Calculated properties

Compound & Symmetry & Case & Method & Result & observed \\
\hline
trigonal GeSi₅C₅Sn & P3 & - & PET-OMat-S (machine-learned potential) & shear modulus (Hill average) 128.9 GPa; Young's modulus (Hill average) 304.3 GPa; elastic constant C11 359.4 GPa; elastic constant C12 75.58 GPa; elastic constant C13 38.24 GPa; elastic constant C33 403.7 GPa & - \\
trigonal YGaN₂ & P3m1 & - & PBEsol & shear modulus (Hill average) 37.31 GPa; Young's modulus (Hill average) 102.1 GPa; elastic constant C11 186.7 GPa; elastic constant C12 90.47 GPa; elastic constant C13 105.9 GPa & - \\
tetragonal Pb₂Mg₃As₂O₂ & I4/mmm & - & MACE-MPA-0 (machine-learned potential) & shear modulus (Hill average) 31.06 GPa; Young's modulus (Hill average) 79.40 GPa; elastic constant C11 110.2 GPa; elastic constant C12 62.61 GPa; elastic constant C13 36.21 GPa; elastic constant C33 71.32 GPa & - \\
CdSnSeTe & P4/mmm & - & PET-MAD-S 1.6 (machine-learned potential) & shear modulus (Hill average) 25.82 GPa; Young's modulus (Hill average) 66.20 GPa; elastic constant C11 94.55 GPa; elastic constant C12 47.06 GPa; elastic constant C13 21.34 GPa; elastic constant C33 90.46 GPa & - \\
MgTiO3 & Pm-3m & - & PBEsol & shear modulus (Hill average) 91.57 GPa; Young's modulus (Hill average) 237.3 GPa; elastic constant C11 363.4 GPa; elastic constant C12 108.5 GPa; elastic constant C44 73.21 GPa & - \\
CsCl-type KI & - & - & PET-MAD-S 1.6 (machine-learned potential) & shear modulus (Hill average) 7.97 GPa; Young's modulus (Hill average) 20.26 GPa; elastic constant C11 37.67 GPa; elastic constant C12 3.29 GPa; elastic constant C44 4.49 GPa; Poisson's ratio (Hill average) 0.271 & KI (Fm-3m): Young's modulus = 15 GPa (polycrystal, 298 K), Poisson's ratio = 0.29 (isotropic average of measured elastic constants); KI (cubic, Fm-3m): shear modulus = 6.2 GPa \\
cubic Na₃AsS₄ & I4̄3m & constrained to the Na₃PS₄ lattice & MACE-MPA-0+D3(BJ) (machine-learned potential) & shear modulus (Hill average) 12.92 GPa; Young's modulus (Hill average) 34.55 GPa; elastic constant C11 63.56 GPa; elastic constant C12 21.33 GPa; elastic constant C44 9.19 GPa; Poisson's ratio (Hill average) 0.337 & - \\
vacancy-ordered double perovskite Cs2WCl6 & Fm-3m & - & MACE-MPA-0 (machine-learned potential) & shear modulus (Hill average) 3.71 GPa; Young's modulus (Hill average) 9.11 GPa; elastic constant C11 10.25 GPa; elastic constant C12 3.21 GPa; elastic constant C44 3.85 GPa; Poisson's ratio (Hill average) 0.227 & - \\
L12 Pt3Mn & Pm-3m & - & PET-OMat-S (machine-learned potential) & shear modulus (Hill average) 74.17 GPa; Young's modulus (Hill average) 196.8 GPa; elastic constant C11 254.7 GPa; elastic constant C12 156.4 GPa; elastic constant C44 97.70 GPa; Poisson's ratio (Hill average) 0.327 & - \\
monoclinic MgTiSe₃ & Cm & - & MACE-MPA-0 (machine-learned potential) & shear modulus (Hill average) 17.61 GPa; Young's modulus (Hill average) 44.24 GPa; Poisson's ratio (Hill average) 0.256; longitudinal speed of sound in a polycrystal 3.466 km/s; transverse speed of sound in a polycrystal 1.985 km/s; elastic Debye temperature 231.0 K & - \\
orthorhombic InAl₂N₂As & Imm2 & - & PET-OMAD-S (machine-learned potential) & shear modulus (Hill average) 42.59 GPa; Young's modulus (Hill average) 114.3 GPa & - \\
trigonal GeSi₁₁ & P3m1 & constrained to the SnSi₁₁ lattice & PBEsol & shear modulus (Hill average) 59.18 GPa; Young's modulus (Hill average) 141.4 GPa; elastic constant C11 163.0 GPa; elastic constant C12 38.69 GPa; elastic constant C13 30.04 GPa & - \\
rhombohedral Hf₂Zr₂NbN₅ & R3m & - & SevenNet-0 (machine-learned potential) & shear modulus (Hill average) 89.87 GPa; Young's modulus (Hill average) 243.4 GPa; elastic constant C11 394.8 GPa; elastic constant C12 214.2 GPa; elastic constant C13 234.8 GPa; elastic constant C33 352.5 GPa & - \\
orthorhombic IrWO₅ & Amm2 & - & PET-MAD-S 1.6 (machine-learned potential) & shear modulus (Hill average) 87.03 GPa; Young's modulus (Hill average) 229.3 GPa; Poisson's ratio (Hill average) 0.317; longitudinal speed of sound in a polycrystal 6.249 km/s; transverse speed of sound in a polycrystal 3.234 km/s; elastic Debye temperature 458.4 K & - \\
orthorhombic SnGeSeTe & Pmc2₁ & - & LDA & shear modulus (Hill average) 14.61 GPa; Young's modulus (Hill average) 38.37 GPa; Poisson's ratio (Hill average) 0.314; longitudinal speed of sound in a polycrystal 2.917 km/s; transverse speed of sound in a polycrystal 1.520 km/s & - \\
cubic CdF₂ & Fm3̄m & constrained to the HgF₂ lattice & PBE & shear modulus (Hill average) 14.30 GPa; Young's modulus (Hill average) 39.75 GPa; elastic constant C11 124.5 GPa; elastic constant C12 27.81 GPa; elastic constant C44 4.25 GPa & unstrained CdF2 (cubic, Fm-3m): C11 = 184 GPa; unstrained CdF2 (fluorite, Fm-3m): shear modulus = 33.01 GPa (295 K, Hill average of single-crystal constants, ultrasonic pulse), C12 = 66.74 GPa (single crystal, 300 K, ultrasonic), C44 = 21.7 GPa (single crystal, 300 K, ultrasonic) \\
tetragonal FeGa₂Te₄ & P4̄2m & - & MACE-MPA-0 (machine-learned potential) & shear modulus (Hill average) 17.83 GPa; Young's modulus (Hill average) 45.53 GPa; elastic constant C11 49.90 GPa; elastic constant C12 26.22 GPa; elastic constant C13 27.00 GPa; elastic constant C33 45.73 GPa & - \\
tetragonal TiNbCN & P4/mmm & - & PET-OMat-S (machine-learned potential) & shear modulus (Hill average) 171.9 GPa; Young's modulus (Hill average) 429.9 GPa; elastic constant C11 497.3 GPa; elastic constant C12 218.3 GPa; elastic constant C13 136.3 GPa; elastic constant C33 609.2 GPa & TiNbCN (alloy, Fm-3m): Young's modulus = 460 GPa (sound velocity) \\
trigonal In₂AsSb & P3m1 & constrained to the In₂PSb lattice & PET-OMat-S (machine-learned potential) & shear modulus (Hill average) 18.73 GPa; Young's modulus (Hill average) 50.21 GPa; elastic constant C11 80.37 GPa; elastic constant C12 43.95 GPa; elastic constant C13 30.95 GPa; elastic constant C33 99.47 GPa & - \\
tetragonal YCd₄BiO₄ & P4/mmm & - & PBE & shear modulus (Hill average) 20.01 GPa; Young's modulus (Hill average) 54.71 GPa; elastic constant C11 98.29 GPa; elastic constant C12 82.20 GPa; elastic constant C13 46.14 GPa; elastic constant C33 86.28 GPa & - \\
PtSe & Fm-3m & - & PET-OMAD-S (machine-learned potential) & shear modulus (Hill average) 29.10 GPa; Young's modulus (Hill average) 81.75 GPa; elastic constant C11 276.0 GPa; elastic constant C12 76.91 GPa; elastic constant C44 8.44 GPa; Poisson's ratio (Hill average) 0.405 & - \\
zinc-blende HfC & - & - & PBE & shear modulus (Hill average) 28.16 GPa; Young's modulus (Hill average) 79.99 GPa; elastic constant C11 179.6 GPa; elastic constant C12 161.1 GPa; elastic constant C44 56.72 GPa & HfC (Fm-3m): shear modulus = 195 GPa (room-temperature experiment of Brown et al. 1966), Young's modulus = 464 GPa \\
zinc-blende GaSb & - & - & PBEsol & shear modulus (Hill average) 30.51 GPa; Young's modulus (Hill average) 76.27 GPa; elastic constant C11 80.00 GPa; elastic constant C12 36.27 GPa; elastic constant C44 38.13 GPa; Poisson's ratio (Hill average) 0.250 & shear modulus = 35.4 GPa (zincblende, isotropic polycrystal average), Young's modulus = 88 GPa (zincblende, isotropic polycrystal average), C11 = 88.5 GPa (single crystal, 298 K, adiabatic), C12 = 41.2 GPa (single crystal, 298 K, adiabatic), C44 = 43.3 GPa (single crystal, 298 K, adiabatic), Poisson's ratio = 0.31 (zincblende) \\
lonsdaleite (C) & P63/mmc & - & MACE-MPA-0 (machine-learned potential) & shear modulus (Hill average) 427.4 GPa; Young's modulus (Hill average) 953.2 GPa; elastic constant C11 1070 GPa; elastic constant C12 177.0 GPa; elastic constant C13 1.78 GPa; elastic constant C33 1216 GPa & C (diamond, Fd-3m): shear modulus = 535.7 GPa (298 K, isotropic average), Young's modulus = 1140 GPa (approximate) \\